DFT results

yttrium tantalate (P2_1/c, #14) | MACE-MPA-0+D3(BJ) (machine-learned potential) (remark: without LO-TO splitting) | highest phonon wavenumber at q = 0 (without LO–TO splitting): 846 cm^-1; vs experiment: YTaO4 (C2/c): highest zone-centre phonon = 825 cm⁻¹ (powder, Raman at room temperature)
TiSiC2 (P6_3mc, #186) | PBE (remark: without LO-TO splitting) | highest phonon wavenumber at q = 0 (without LO–TO splitting): 782 cm^-1
Bi2Sb2S3Te3 (Cm, #8) | PET-OMat-S+D3(BJ) (machine-learned potential) (remark: without LO-TO splitting) | highest phonon wavenumber at q = 0 (without LO–TO splitting): 240 cm^-1
Ti2PtPdSi2 (Pmn2_1, #31) | MACE-MPA-0 (machine-learned potential) (remark: without LO-TO splitting) | highest phonon wavenumber at q = 0 (without LO–TO splitting): 374 cm^-1
CoNiAl2 (I4/mmm, #139) | PBE (remark: without LO-TO splitting) | highest phonon wavenumber at q = 0 (without LO–TO splitting): 356 cm^-1
GaAl4P2Sb3 (R3m) | PBEsol (remark: without LO-TO splitting) | highest phonon wavenumber at q = 0 (without LO–TO splitting): 424 cm^-1
Pt2GeSi (Pmma) | PET-OMAD-S (machine-learned potential) (remark: without LO-TO splitting) | highest phonon wavenumber at q = 0 (without LO–TO splitting): 339 cm^-1
SnSi4CGe4 (Imm2, #44) | PET-OMAD-S (machine-learned potential) (remark: without LO-TO splitting) | highest phonon wavenumber at q = 0 (without LO–TO splitting): 518 cm^-1
TiCoCuAl (P4mm, #99) | PBEsol (remark: without LO-TO splitting) | highest phonon wavenumber at q = 0 (without LO–TO splitting): 321 cm^-1
TaNbC (P3m1, #156) | r2SCAN (remark: without LO-TO splitting) | highest phonon wavenumber at q = 0 (without LO–TO splitting): 635 cm^-1
Sn2GeSi (R3m, #160) | MACE-MPA-0 (machine-learned potential) (remark: without LO-TO splitting) | highest phonon wavenumber at q = 0 (without LO–TO splitting): 295 cm^-1
HfSiC2 (P3m1, #156) | MACE-MPA-0+D3(BJ) (machine-learned potential) (remark: without LO-TO splitting) | highest phonon wavenumber at q = 0 (without LO–TO splitting): 740 cm^-1